First-principles data

| Crystal | Symmetry | Case | Functional | Remark | Result | observed |
|---|---|---|---|---|---|---|
| tungsten titanium oxide WTiO₄ | Cmmm, #65 | - | SevenNet-0 (machine-learned potential) | doubtful: it relaxed to a cell whose proportions differ from the given one's by over 8% | shear modulus (Hill average) 37.88 GPa; Young's modulus (Hill average) 107.3 GPa; Poisson's ratio (Hill average) 0.416; longitudinal speed of sound in a polycrystal 6.113 km/s; transverse speed of sound in a polycrystal 2.314 km/s; elastic Debye temperature 345.6 K | - |
| sodium bismuth sulfide NaBiS₂ | Cmmm, #65 | - | PET-OMAD-S (machine-learned potential) | - | shear modulus (Hill average) 26.39 GPa; Young's modulus (Hill average) 65.81 GPa; highest zone-centre vibration of the computed cell 256.5 cm⁻¹; energy relative to the Fdd2 order -11.20 meV/atom; Poisson's ratio (Hill average) 0.247; longitudinal speed of sound in a polycrystal 3.862 km/s | - |
| ThPtPb intermetallic | P6̄2m, #189 | - | PET-OMat-S (machine-learned potential) | - | shear modulus (Hill average) 35.95 GPa; Young's modulus (Hill average) 96.97 GPa; elastic constant C11 157.0 GPa; elastic constant C12 80.06 GPa; elastic constant C13 84.14 GPa; elastic constant C33 151.1 GPa | - |
| HfSeS | P3̄m1, #164 | - | vdW-DF-C09 | - | shear modulus (Hill average) 29.93 GPa; Young's modulus (Hill average) 72.43 GPa; elastic constant C11 134.0 GPa; elastic constant C12 25.51 GPa; elastic constant C13 12.31 GPa | - |
| sphalerite ZnSe | - | - | PBE+D3 | - | shear modulus (Hill average) 28.41 GPa; Young's modulus (Hill average) 74.40 GPa; elastic constant C11 88.01 GPa; elastic constant C12 53.51 GPa; elastic constant C44 39.70 GPa | shear modulus = 29.1 GPa, Young's modulus = 70 GPa (polycrystal, CVD), C11 = 81 GPa (298 K), C12 = 50.6 GPa (295 K, ultrasonic pulse echo), C44 = 39.2 GPa (zinc blende) |
| cadmium mercury telluride Cd₂HgTe₃ | Imm2, #44 | - | PBE | - | shear modulus (Hill average) 12.75 GPa; Young's modulus (Hill average) 34.07 GPa; Poisson's ratio (Hill average) 0.336; longitudinal speed of sound in a polycrystal 2.902 km/s; transverse speed of sound in a polycrystal 1.442 km/s; elastic Debye temperature 145.3 K | - |
| Mg₂PBr | R3m, #160 | - | PBE+D3(BJ) | - | shear modulus (Hill average) 11.36 GPa; Young's modulus (Hill average) 30.48 GPa; elastic constant C11 69.73 GPa; elastic constant C12 40.51 GPa; elastic constant C13 14.73 GPa | - |
| iron bismuth bromide FeBiBr | Pmn2₁, #31 | - | SevenNet-l3i5 (machine-learned potential) | - | shear modulus (Hill average) 26.15 GPa; Young's modulus (Hill average) 68.55 GPa | - |
| HgMnRbCsF₆ | P4₂/mmc, #131 | - | MACE-MPA-0+D3(BJ) (machine-learned potential) | - | shear modulus (Hill average) 25.81 GPa; Young's modulus (Hill average) 68.09 GPa; highest zone-centre vibration of the computed cell 446.7 cm⁻¹; energy relative to the F-43m order -1.691 meV/atom; Poisson's ratio (Hill average) 0.319; longitudinal speed of sound in a polycrystal 4.209 km/s | - |
| Co | Fm-3m | - | EAM (force field) | - | shear modulus (Hill average) 59.92 GPa; Young's modulus (Hill average) 161.4 GPa; elastic constant C11 213.5 GPa; elastic constant C12 157.4 GPa; elastic constant C44 99.08 GPa | Young's modulus = 199.7 GPa (β (fcc), 298 K), C11 = 225 GPa (298 K), C12 = 160 GPa (298 K), C44 = 92 GPa (298 K); Co (ε, hexagonal, P63/mmc): shear modulus = 76 GPa |
| HfZrGe2O8 | Pmmm | - | MACE-MPA-0 (machine-learned potential) | - | shear modulus (Hill average) 93.31 GPa; Young's modulus (Hill average) 240.4 GPa | - |
| sodium cadmium lead oxide Na₂CdPbO₄ | I4̄m2, #119 | at 3 GPa | PBEsol | - | shear modulus (Hill average) 53.68 GPa; Young's modulus (Hill average) 136.6 GPa; elastic constant C11 205.7 GPa; elastic constant C12 57.83 GPa; elastic constant C13 66.01 GPa | - |
| magnesium zinc oxide MgZn₂O₃ | P6₃mc, #186 | - | r2SCAN | - | shear modulus (Hill average) 44.97 GPa; Young's modulus (Hill average) 122.0 GPa; elastic constant C11 208.7 GPa; elastic constant C12 120.2 GPa; elastic constant C13 104.8 GPa | - |
| vanadium molybdenum nitride VMoN₂ | Pmm2, #25 | - | MACE-MPA-0 (machine-learned potential) | - | shear modulus (Hill average) 146.8 GPa; Young's modulus (Hill average) 384.7 GPa | - |
| τ-AlMn | P4/mmm, #123 | - | PET-OMat-S (machine-learned potential) | - | shear modulus (Hill average) 90.98 GPa; Young's modulus (Hill average) 224.2 GPa; elastic constant C11 299.5 GPa; elastic constant C12 49.73 GPa; elastic constant C13 92.12 GPa; elastic constant C33 197.4 GPa | - |
| Pd | I4/mmm, #139 | - | EAM (force field) | doubtful: it relaxed to a cell whose proportions differ from the given one's by over 8% | shear modulus (Hill average) 24.37 GPa; Young's modulus (Hill average) 70.21 GPa; energy relative to the hcp structure 22.80 meV/atom; Poisson's ratio (Hill average) 0.440 | Pd (Fm-3m): Poisson's ratio = 0.38 (polycrystalline average); Pd (fcc, Fm-3m): shear modulus = 43.6 GPa (298 K, annealed), Young's modulus = 121 GPa (293 K, dynamic) |